First-principles data

| crystal | symmetry | system | measured | functional | remark | result |
|---|---|---|---|---|---|---|
| LiV2O4 | R-3m | - | - | r2SCAN+U | - | nearest neighbours (Li–O) 1.92 Å; nearest neighbours (V–O) 1.97 Å |
| KNdS2 | R-3m | Nd vacancy (VNd), in the growth that favours it most | - | r2SCAN+rVV10 with HSE06 band edges | further charges may be stable | formation energy with Fermi level at valence band top (charge -3) 7.44 eV |
| Sc2TeSe2 | Immm | Mg at the Sc position (MgSc), in the growth that favours it most | - | r2SCAN+rVV10 with HSE06 band edges | - | formation energy with Fermi level in mid gap 0.36 eV |
| cupromolybdite (Cu3Mo2O9) | - | - | volume 13.74 Å³/atom (diffraction) | DFT-r2SCAN | - | volume 13.8 Å³/atom |
| wurtzite zinc oxide | P63mc | Li at an interstitial site (Li_i) | - | DFT-HSE06 | shallow levels aren't counted | only stable charge 1 e |
| PrOs4B4 | P42/n | (1 1 0) surface plane, outermost layer Pr, subsurface B | - | DFT-r2SCAN | - | work function 2.19 eV |
| Mg2Cd3TeS4 | I-4m2 | Li at the Mg position (LiMg), in the growth that favours it most | - | r2SCAN+rVV10 with HSE06 band edges | - | formation energy with Fermi level at valence band top (charge 0) 0.77 eV; formation energy with Fermi level at valence band top (charge -1) 0.88 eV |
| strontium dodecahydro-closo-dodecaborate | P31c | (11-20) surface plane, outermost layer H (out of BH2), subsurface H (out of BH), H, B (out of BH), H, B, B, BH (out of BH2) and BH, from the bulk band edges | - | DFT-HSE06 | - | ionization potential 8.57 eV |